K$_3$Cl$_2$I (#187)
functional: MACE-MPA-0 (machine-learned potential)
volume: 37 Å³ per atom

MgMnTe$_2$ (#115)
functional: DFT-LDA
magnetic moment: 0.0 μB per atom

FeMnNi (#42), ε_[100] = -1%, uniaxial
functional: GGA-PBE
magnetic moment: 0.0 μB per atom

cubic NaTaO3 (Pm-3m), +1% biaxial strain in the (001) plane
functional: GW (G₀W₀@PBE)
theoretical smallest direct gap: 4.323 eV
experimental value: unstrained NaTaO3 (perovskite, Pnma): band gap 4.0 eV (approximate)

Sc4GaAl3N8 (Pm), -2% uniaxial strain along [100]
functional: GGA-PBEsol
theoretical band gap: 0.5 eV

MoMnB8 (P2/m)
functional: GGA-PBE
density of states within about 0.2 eV of the Fermi level: 0.130 states/eV per atom
spin polarisation near the Fermi level: 16.05 %
largest spin moment on one atom: 0.699 μB

PbTiS$_3$ (#160), ε_[11$\bar{2}$0] = +3%, uniaxial
functional: rev-vdW-DF2
lattice constant c: 29.35 Å
density: 5.221 g/cm³
mean distance to the nearest neighbour: 2.529 Å
shortest distance from Pb to its first shell of neighbours: 2.636 Å
longest distance from Pb to its first shell of neighbours: 2.646 Å
mean transverse strain: -0.857 %
experimental value: unstrained PbTiS3 (tetragonal): density 5.6 g/cm³ (experimental density)

L10 FePt (#123)
functional: GGA-PBE
magnetic moment: 1.6 μB per atom
experimental value: net moment 1.7 μB/atom

Ge$_4$SSe$_2$Te (#6), (001) biaxial strain, ε = -2%
functional: DFT-LDA
remark: doubtful: the gap is so narrow that the bands may be inverted
hole mass (harmonic mean over directions): 0.392 m_e

TiSi$_2$N$_4$ (#122)
functional: GGA-PBEsol
remark: doubtful: it includes the strain energy of another functional's geometry
formation energy: -1.2 eV per atom

Co2NiAg2CuAl6 (Pmm2)
functional: MACE-MPA-0 (machine-learned potential)
lowest optical phonon at the zone centre (negative if imaginary): 37.73 cm⁻¹

Cs2PdF6 (Fm-3m), -2% uniaxial strain along [111]
functional: SCAN
electron effective mass: 3.16 electron masses